Simulation summary

crystal	space group	system	functional	remark	volume [Å³ per atom]	measured
Ta4Ti2C3	P31m, trigonal	-	r2SCAN+SOC	-	13.5	-
Mg4Pt3AuGa2	C2, monoclinic	+2% equibiaxial strain in (001)	DFT-r2SCAN	-	18.1	-
Ta2VFeCo2	C2/m, monoclinic	-	DFT-PBEsol	-	12.8	-
scheelite-type ZrGeO4	-	+4.5% equibiaxial strain in (001)	DFT-r2SCAN	-	11.0	unstrained ZrGeO4 (I41/a): volume = 10.41 Å³/atom (diffraction)
B3GaAs4	P3m1, trigonal	-	SevenNet-0 (machine-learned potential)	-	15.8	-
K3TeO4Cl	P-43m, cubic	-	DFT-HSE06	-	23.6	-
Ga5P3Sb2	R3m, rhombohedral	uniaxial [11-20] strain of +0.8%	HISS	-	23.3	-
PdF4	Fdd2, orthorhombic	+1.6% equibiaxial strain in (001)	r2SCAN+D3(BJ)-ATM	-	12.4	unstrained PdF4 (Fdd2): volume = 12.57 Å³/atom (diffraction)
AlSiCN	P3m1, trigonal	-1.5% equibiaxial strain in (11-20)	PBEsol+D3(BJ)	-	10.1	-
Mn2Co3Al	Cmmm, orthorhombic	-	HSEsol	doubtful	12.3	-
Zr2Al3	Fdd2, orthorhombic	-	DFT-r2SCAN	-	18.6	-
BaS	R3m	-	AM05	-	32.0	BaS (Fm-3m): volume = 32.58 Å³/atom (diffraction)
Hf2Pd3Ag	P4mm, tetragonal	uniaxial [001] strain of -0.5%	DFT-PBEsol	-	16.8	-
corundum-type Ga2O3	-	uniaxial [1-100] strain of +1.5%	GFN1-xTB (tight binding)	-	10.5	unstrained Ga2O3 (C2/m): volume = 10.44 Å³/atom (273 K, diffraction)
Au2Ag3	R-3m	-	DFT-HSE06	-	17.6	-
Rb7LiO4	P-43m, cubic	-	MACE-MPA-0 (machine-learned potential)	-	25.1	-
Nb2RuMo	C2/m	-	DFT-HSE06	-	15.9	-
Ca2Au2AsP	Cm, monoclinic	-	TM	-	21.4	-
AgZnInS3	Cm, monoclinic	-	SevenNet-0+D3(BJ) (machine-learned potential)	-	22.6	-
Fe7Pd	Im-3m, cubic	-	DFT-HSE06	-	12.7	-
Hg2SnSiAs4	I-4, tetragonal	-	Hartree-Fock+SOC	-	27.0	-
Mg2Rh6C	Fm-3m, cubic	-	PET-MAD-S 1.6 (machine-learned potential)	-	13.5	-
Au5Ag	P-6m2, hexagonal	-	HISS	-	17.6	-
HgSn4Se5	I4/m, tetragonal	-	PET-MAD-S 1.6 (machine-learned potential)	-	26.5	-